Computed values

Formula	Symmetry	Case	Theory	Remark	Result	lab value
zinc cyanamide (ZnCN$_2$)	I-42d, No. 122	-	DFT-HSE06	-	theoretical band gap 4.85 eV	band gap = 4.32 eV (indirect gap)
Zr4RuCu	Cmmm	-0.5% biaxial strain in the (100) plane	DFT-HSE06	without LO-TO splitting	top optical phonon 239 cm⁻¹	-
PrNiSi	P4/nmm	-	DFT-PBEsol	-	density 7.072 g/cm³; mean distance to the nearest neighbour 2.545 Å; lattice constant a 4.016 Å; lattice constant c 6.629 Å; mean distance from the Ni site to its 4 nearest neighbours 2.336 Å	-
Br$_6$CdLi$_2$Sn	R3, No. 146	+0.75% biaxial strain in the (10-10) plane	rev-vdW-DF2	-	energy relative to the unstrained cell 0.350 meV/atom; mean in-plane stress, positive in tension 0.271 GPa	-
Cu$_2$InMg$_3$	P4/mmm, No. 123	-1.5% biaxial strain in the (001) plane	PET-MAD-S 1.6 (machine-learned potential)	-	energy relative to the unstrained cell 1.595 meV/atom; mean in-plane stress, positive in tension -0.989 GPa	-
CuPd$_2$Pt	P4/mmm, No. 123	-	r²SCAN-L	-	volume 14.6 Å³ per atom	-
Br$_2$SSr$_2$	C2/m, No. 12	-	rVV10	-	volume 32.6 Å³ per atom	-
CrGeSr	P4/nmm, No. 129	-	PBEsol+DMFT	not the ground state	theoretical band gap 0.00 eV	-
F$_8$Na$_6$Sr	R-3, No. 148	-	DFT-r2SCAN	-	theoretical smallest direct gap 6.342 eV	-
In$_4$N$_2$PSb	P3m1, No. 156	-3% biaxial strain in the (0001) plane	DFT-HSE06	doubtful	energy relative to the unstrained cell 16.23 meV/atom	-
AlMg$_3$Ti$_4$	P4/mmm, No. 123	on the lattice of Mg3Sc4Al	DFT-HSE06	-	net moment 0.72 μB per atom	-
KNaPH	P3m1	-	DFT-r2SCAN	-	lattice constant a 4.967 Å; lattice constant c 4.318 Å; density 1.693 g/cm³; mean distance to the nearest neighbour 2.178 Å	-
MoZn$_4$Zr	F-43m, No. 216	+1% biaxial strain in the (111) plane	HSEsol	without LO-TO splitting	top optical phonon 324 cm⁻¹	-
Nb$_2$PdPt$_3$Ti$_6$	I4mm, No. 107	-	GAM	-	energy of formation -0.41 eV per atom	-
Ca$_4$GaP	P4/mmm, No. 123	-	DFT-r2SCAN	-	density of states within about 0.2 eV of the Fermi level 0.368 states/eV per atom	-
LaGe	Pnma	-	DFT-r2SCAN	-	electron-phonon coupling constant λ 0.593; electrons' mean free path at 300 K 2.705 nm	-
F$_6$HgNaRb	P312, No. 149	on the lattice of CsNaHgF6	DFT-PBEsol	-	lowest optical phonon at the zone centre (negative if imaginary) -44.05 cm⁻¹	-
GeSi2	P3m1	+2.4% uniaxial strain along [0001]	Tersoff (force field)	-	energy relative to the unstrained cell 6.043 meV/atom; uniaxial stress, positive in tension 3.855 GPa	-
RhSiY$_2$	Amm2, No. 38	-	DFT (LDA)	-	energy of formation -0.88 eV per atom	-
nickel monosilicide (NiSi)	P6$_3$/mmc, No. 194	-	DFT-r2SCAN	-	density 5.749 g/cm³; mean distance to the nearest neighbour 2.338 Å; lattice constant a 3.485 Å; lattice constant c 4.766 Å; mean distance from the Si site to its 6 nearest neighbours 2.338 Å	NiSi (orthorhombic, Pnma): density = 5.92 g/cm³ (theoretical density)
FrMnBr2Cl	Cmcm	-	DFT-r2SCAN	not the ground state	net moment 1.00 μB per atom	-
Au$_2$CuMg$_3$	Cmmm, No. 65	-	PET-OMat-S (machine-learned potential)	-	bulk modulus 74 GPa	-
Au$_6$Bi$_3$SbSn$_2$	Amm2, No. 38	-	MACE-MPA-0 (machine-learned potential)	-	transverse speed of sound in a polycrystal 0.957 km/s; elastic Debye temperature 110.1 K	-
InLuOSe$_2$	P4/nmm, No. 129	-	DFT-PBEsol	without LO-TO splitting	top optical phonon 509 cm⁻¹	-